{"formula": "ordered CaPtSi0.5Ge2.5", "sg": "Amm2, no. 38", "xc": "MACE-MPA-0 (machine-learned potential)", "G_VRH [GPa]": 22.88, "isotropic Young's modulus in the Voigt–Reuss–Hill (VRH) scheme [GPa]": 62.50, "highest Gamma-point phonon wavenumber of the calculated cell [cm⁻¹]": 309.6, "ν (Hill average)": 0.366, "isotropic aggregate VP [km/s]": 3.886, "aggregate shear-wave velocity VS [km/s]": 1.789}
{"formula": "ordered Sc0.4In0.6N", "sg": "R3m, no. 160", "xc": "PET-OMAD-S (machine-learned potential)", "G_VRH [GPa]": 46.59, "isotropic Young's modulus in the Voigt–Reuss–Hill (VRH) scheme [GPa]": 125.4, "single-crystal elastic constant C11 [GPa]": 215.8, "single-crystal elastic constant C12 [GPa]": 104.6, "single-crystal elastic constant C13 [GPa]": 88.30, "single-crystal elastic constant C33 [GPa]": 225.7}
{"formula": "Ag2Nb3", "sg": "Fmmm, no. 69", "xc": "PET-MAD-S 1.6 (machine-learned potential)", "G_VRH [GPa]": 40.67, "isotropic Young's modulus in the Voigt–Reuss–Hill (VRH) scheme [GPa]": 111.2, "ν (Hill average)": 0.367, "isotropic aggregate VP [km/s]": 4.577, "aggregate shear-wave velocity VS [km/s]": 2.095, "Debye temperature (elastic) [K]": 269.6}
{"formula": "AlVO4 (aluminium vanadate)", "sg": "F-43m, no. 216", "xc": "DFT (PBEsol)", "G_VRH [GPa]": 22.98, "isotropic Young's modulus in the Voigt–Reuss–Hill (VRH) scheme [GPa]": 64.00, "single-crystal elastic constant C11 [GPa]": 118.2, "single-crystal elastic constant C12 [GPa]": 89.70}
{"formula": "Ir3Sn4", "sg": "R-3m", "xc": "PET-OMAD-S (machine-learned potential)", "G_VRH [GPa]": 48.96, "isotropic Young's modulus in the Voigt–Reuss–Hill (VRH) scheme [GPa]": 131.9, "single-crystal elastic constant C11 [GPa]": 183.8, "single-crystal elastic constant C12 [GPa]": 128.1, "single-crystal elastic constant C13 [GPa]": 107.9, "single-crystal elastic constant C33 [GPa]": 239.6}
{"formula": "MoCa2N3", "sg": "P-1, no. 2", "xc": "MACE-MPA-0+D3(BJ) (machine-learned potential)", "G_VRH [GPa]": 29.02, "isotropic Young's modulus in the Voigt–Reuss–Hill (VRH) scheme [GPa]": 78.14, "ν (Hill average)": 0.346, "isotropic aggregate VP [km/s]": 5.435, "aggregate shear-wave velocity VS [km/s]": 2.634, "Debye temperature (elastic) [K]": 361.9}
{"formula": "ordered Ba4RhAs0.5P0.5", "sg": "P-1, no. 2", "xc": "PET-OMat-S (machine-learned potential)", "G_VRH [GPa]": 10.47, "isotropic Young's modulus in the Voigt–Reuss–Hill (VRH) scheme [GPa]": 24.82, "highest Gamma-point phonon wavenumber of the calculated cell [cm⁻¹]": 199.2, "ΔE_mix vs. C2/m Ba4RhP and C2/m Ba4RhAs [meV/atom]": 0.298, "ν (Hill average)": 0.185, "isotropic aggregate VP [km/s]": 2.592}
{"formula": "Ag3RbBr6", "sg": "P1, no. 1", "xc": "DFT (PBEsol)", "G_VRH [GPa]": 5.10, "isotropic Young's modulus in the Voigt–Reuss–Hill (VRH) scheme [GPa]": 13.69, "ν (Hill average)": 0.342}
{"formula": "BiNbTiZr5", "sg": "Amm2, no. 38", "xc": "PET-OMat-S (machine-learned potential)", "remark": "doubtful: it relaxed to a cell whose proportions differ from the given one's by over 8%", "G_VRH [GPa]": 20.67, "isotropic Young's modulus in the Voigt–Reuss–Hill (VRH) scheme [GPa]": 57.83, "highest Gamma-point phonon wavenumber of the calculated cell [cm⁻¹]": 215.0, "ΔE_mix vs. Amm2 Ti6NbBi and Amm2 Zr6NbBi [meV/atom]": -10.45, "ν (Hill average)": 0.399, "isotropic aggregate VP [km/s]": 4.018}
{"formula": "CsBrF", "sg": "I4/mmm, no. 139", "xc": "HSE06 hybrid DFT", "G_VRH [GPa]": 6.66, "isotropic Young's modulus in the Voigt–Reuss–Hill (VRH) scheme [GPa]": 17.66, "single-crystal elastic constant C11 [GPa]": 23.53, "single-crystal elastic constant C12 [GPa]": 10.60, "single-crystal elastic constant C13 [GPa]": 11.38, "single-crystal elastic constant C33 [GPa]": 45.09}
{"formula": "ordered Zn0.5Cd0.5As4", "sg": "P-1, no. 2", "xc": "MACE-MPA-0 (machine-learned potential)", "G_VRH [GPa]": 17.49, "isotropic Young's modulus in the Voigt–Reuss–Hill (VRH) scheme [GPa]": 46.82, "highest Gamma-point phonon wavenumber of the calculated cell [cm⁻¹]": 237.0, "ν (Hill average)": 0.339, "isotropic aggregate VP [km/s]": 3.622, "aggregate shear-wave velocity VS [km/s]": 1.790}
{"formula": "ZrLaSbO6", "sg": "P312, no. 149", "xc": "MACE-MPA-0 (machine-learned potential)", "G_VRH [GPa]": 51.31, "isotropic Young's modulus in the Voigt–Reuss–Hill (VRH) scheme [GPa]": 134.7, "single-crystal elastic constant C11 [GPa]": 227.2, "single-crystal elastic constant C12 [GPa]": 107.5, "single-crystal elastic constant C13 [GPa]": 79.28, "single-crystal elastic constant C33 [GPa]": 139.8}
{"formula": "AlSr2GeAs", "sg": "P2_1/m, no. 11", "xc": "PET-OMat-S (machine-learned potential)", "G_VRH [GPa]": 16.68, "isotropic Young's modulus in the Voigt–Reuss–Hill (VRH) scheme [GPa]": 42.61, "ν (Hill average)": 0.278, "isotropic aggregate VP [km/s]": 3.752, "aggregate shear-wave velocity VS [km/s]": 2.082, "Debye temperature (elastic) [K]": 221.7}
{"formula": "TiZr2Mg2", "sg": "I4/mmm, no. 139", "xc": "PET-MAD-S 1.6 (machine-learned potential)", "G_VRH [GPa]": 19.26, "isotropic Young's modulus in the Voigt–Reuss–Hill (VRH) scheme [GPa]": 52.35, "single-crystal elastic constant C11 [GPa]": 106.8, "single-crystal elastic constant C12 [GPa]": 24.38, "single-crystal elastic constant C13 [GPa]": 55.42, "single-crystal elastic constant C33 [GPa]": 73.18}
{"formula": "ordered Ti5Al0.5Ga0.5", "sg": "C2/m, no. 12", "xc": "PET-OMat-S (machine-learned potential)", "G_VRH [GPa]": 36.91, "isotropic Young's modulus in the Voigt–Reuss–Hill (VRH) scheme [GPa]": 99.09, "highest Gamma-point phonon wavenumber of the calculated cell [cm⁻¹]": 289.4, "ΔE_mix vs. Cmmm Ti5Al and Cmmm Ti5Ga [meV/atom]": 0.562, "ν (Hill average)": 0.342, "isotropic aggregate VP [km/s]": 5.710}
{"formula": "SnAg6Sb", "sg": "P-6m2, no. 187", "xc": "MACE-MPA-0 (machine-learned potential)", "G_VRH [GPa]": 17.87, "isotropic Young's modulus in the Voigt–Reuss–Hill (VRH) scheme [GPa]": 49.22, "highest Gamma-point phonon wavenumber of the calculated cell [cm⁻¹]": 129.2, "ΔE_mix vs. P63/mmc Ag3Sn and P63/mmc Ag3Sb [meV/atom]": -0.120, "ν (Hill average)": 0.377, "isotropic aggregate VP [km/s]": 3.121}
{"formula": "RuCr3VMn3", "sg": "Pmmm, no. 47", "xc": "SevenNet-l3i5 (machine-learned potential)", "G_VRH [GPa]": 66.82, "isotropic Young's modulus in the Voigt–Reuss–Hill (VRH) scheme [GPa]": 178.3, "highest Gamma-point phonon wavenumber of the calculated cell [cm⁻¹]": 302.1, "ν (Hill average)": 0.334, "isotropic aggregate VP [km/s]": 5.745, "aggregate shear-wave velocity VS [km/s]": 2.868}
{"formula": "Cu2LaMg6", "sg": "P4/mmm, no. 123", "xc": "SevenNet-l3i5 (machine-learned potential)", "G_VRH [GPa]": 14.08, "isotropic Young's modulus in the Voigt–Reuss–Hill (VRH) scheme [GPa]": 38.30, "single-crystal elastic constant C11 [GPa]": 58.61, "single-crystal elastic constant C12 [GPa]": 38.06, "single-crystal elastic constant C13 [GPa]": 38.89, "single-crystal elastic constant C33 [GPa]": 62.66}
{"formula": "PbAgCs2Cl6", "sg": "Fm-3m, no. 225", "xc": "SevenNet-0 (machine-learned potential)", "G_VRH [GPa]": 5.67, "isotropic Young's modulus in the Voigt–Reuss–Hill (VRH) scheme [GPa]": 15.63, "single-crystal elastic constant C11 [GPa]": 28.72, "single-crystal elastic constant C12 [GPa]": 17.60, "single-crystal elastic constant C44 [GPa]": 5.75, "ν (Hill average)": 0.378}
{"formula": "VMnAl2", "sg": "F-43m", "xc": "DFT (PBEsol)", "G_VRH [GPa]": 62.95, "isotropic Young's modulus in the Voigt–Reuss–Hill (VRH) scheme [GPa]": 169.0, "single-crystal elastic constant C11 [GPa]": 226.5, "single-crystal elastic constant C12 [GPa]": 154.4, "single-crystal elastic constant C44 [GPa]": 91.44}
{"formula": "BeCsF3", "sg": "P2_12_12_1, no. 19", "xc": "PET-MAD-S 1.6 (machine-learned potential)", "remark": "doubtful", "G_VRH [GPa]": 8.70, "isotropic Young's modulus in the Voigt–Reuss–Hill (VRH) scheme [GPa]": 22.92, "ν (Hill average)": 0.316, "isotropic aggregate VP [km/s]": 2.977, "aggregate shear-wave velocity VS [km/s]": 1.543, "Debye temperature (elastic) [K]": 195.9}
{"formula": "MgCa3F8", "sg": "Immm, no. 71", "xc": "HSE06 hybrid DFT", "G_VRH [GPa]": 26.35, "isotropic Young's modulus in the Voigt–Reuss–Hill (VRH) scheme [GPa]": 70.54, "ΔE_mix vs. P42/mnm MgF2 and P42/mnm CaF2 [meV/atom]": 24.43, "ν (Hill average)": 0.339, "isotropic aggregate VP [km/s]": 6.217, "aggregate shear-wave velocity VS [km/s]": 3.072}
{"formula": "YScTe", "sg": "P4/nmm", "xc": "PET-OMat-S (machine-learned potential)", "G_VRH [GPa]": 32.30, "isotropic Young's modulus in the Voigt–Reuss–Hill (VRH) scheme [GPa]": 83.76, "single-crystal elastic constant C11 [GPa]": 90.98, "single-crystal elastic constant C12 [GPa]": 67.16, "single-crystal elastic constant C13 [GPa]": 45.78, "single-crystal elastic constant C33 [GPa]": 118.3}
{"formula": "Gd2S3-type yttria", "xc": "r2SCAN meta-GGA", "G_VRH [GPa]": 74.57, "isotropic Young's modulus in the Voigt–Reuss–Hill (VRH) scheme [GPa]": 193.0, "ν (Hill average)": 0.294, "isotropic aggregate VP [km/s]": 6.602, "aggregate shear-wave velocity VS [km/s]": 3.567, "Debye temperature (elastic) [K]": 506.8, "measured": "Y2O3 (Ia-3): shear modulus = 67 GPa, Young's modulus = 170 GPa (ceramic), longitudinal speed of sound = 6.88 km/s (at room temperature, by a pulse-echo method, on a polycrystal), transverse speed of sound = 3.712 km/s (polycrystal, 99.7% dense, ultrasonic), Debye temperature = 451 K; Y2O3 (cubic, Ia-3): Poisson's ratio = 0.292 (polycrystal, 298 K, resonance)"}
{"formula": "Al3NiCuIrY3", "sg": "P-6, no. 174", "xc": "SevenNet-0 (machine-learned potential)", "G_VRH [GPa]": 21.40, "isotropic Young's modulus in the Voigt–Reuss–Hill (VRH) scheme [GPa]": 59.52, "highest Gamma-point phonon wavenumber of the calculated cell [cm⁻¹]": 295.7, "ΔE_mix vs. P-62m Y3IrNi2Al3 and P-62m Y3IrCu2Al3 [meV/atom]": -2.052, "ν (Hill average)": 0.391, "isotropic aggregate VP [km/s]": 4.322}
{"formula": "SnTiZr2O8", "sg": "C222, no. 21", "xc": "rigid-ion Morse (force field)", "G_VRH [GPa]": 72.01, "isotropic Young's modulus in the Voigt–Reuss–Hill (VRH) scheme [GPa]": 191.6, "highest Gamma-point phonon wavenumber of the calculated cell [cm⁻¹]": 973.6, "ΔE_mix vs. I-4m2 ZrTiO4 and I-4m2 ZrSnO4 [meV/atom]": 2.233, "ν (Hill average)": 0.331, "isotropic aggregate VP [km/s]": 7.579}
{"formula": "rock-salt scandium phosphide", "sg": "Fm-3m, no. 225", "xc": "DFT (PBEsol)", "G_VRH [GPa]": 65.53, "isotropic Young's modulus in the Voigt–Reuss–Hill (VRH) scheme [GPa]": 162.4, "single-crystal elastic constant C11 [GPa]": 238.1, "single-crystal elastic constant C12 [GPa]": 36.69, "single-crystal elastic constant C44 [GPa]": 48.83, "ν (Hill average)": 0.239}
{"formula": "Sn2FeY6", "sg": "P-62m, no. 189", "xc": "PET-OMat-S (machine-learned potential)", "G_VRH [GPa]": 24.52, "isotropic Young's modulus in the Voigt–Reuss–Hill (VRH) scheme [GPa]": 63.42, "single-crystal elastic constant C11 [GPa]": 82.93, "single-crystal elastic constant C12 [GPa]": 28.39, "single-crystal elastic constant C13 [GPa]": 43.33, "single-crystal elastic constant C33 [GPa]": 64.57}
{"formula": "ordered CdSi0.25Ge0.75PAs", "sg": "P1, no. 1", "xc": "SevenNet-l3i5 (machine-learned potential)", "G_VRH [GPa]": 21.79, "isotropic Young's modulus in the Voigt–Reuss–Hill (VRH) scheme [GPa]": 58.19, "highest Gamma-point phonon wavenumber of the calculated cell [cm⁻¹]": 416.0, "ΔE_mix vs. Cc CdSiPAs and Cc CdGePAs [meV/atom]": -1.207, "ν (Hill average)": 0.335, "isotropic aggregate VP [km/s]": 4.298}
{"formula": "Sn6Si5C", "sg": "Cm, no. 8", "xc": "PET-OMat-S (machine-learned potential)", "G_VRH [GPa]": 34.16, "isotropic Young's modulus in the Voigt–Reuss–Hill (VRH) scheme [GPa]": 85.89, "ν (Hill average)": 0.257, "calculated Vickers hardness (empirical relation) [GPa]": 5.158, "isotropic aggregate VP [km/s]": 4.734, "aggregate shear-wave velocity VS [km/s]": 2.706}
{"formula": "AlAuTi", "sg": "P-6m2, no. 187", "xc": "EAM (force field)", "remark": "doubtful: it relaxed to a cell whose proportions differ from the given one's by over 8%", "G_VRH [GPa]": 22.94, "isotropic Young's modulus in the Voigt–Reuss–Hill (VRH) scheme [GPa]": 63.97, "single-crystal elastic constant C11 [GPa]": 144.1, "single-crystal elastic constant C12 [GPa]": 87.43, "single-crystal elastic constant C13 [GPa]": 65.27, "single-crystal elastic constant C33 [GPa]": 183.1}
{"formula": "ordered Sr0.25Ca0.75ZnO2", "sg": "Pm, no. 6", "xc": "MACE-MPA-0 (machine-learned potential)", "G_VRH [GPa]": 49.10, "isotropic Young's modulus in the Voigt–Reuss–Hill (VRH) scheme [GPa]": 120.0, "highest Gamma-point phonon wavenumber of the calculated cell [cm⁻¹]": 581.0, "ΔE_mix vs. Pnma SrZnO2 and Pnma CaZnO2 [meV/atom]": 8.968, "ν (Hill average)": 0.222, "isotropic aggregate VP [km/s]": 5.348}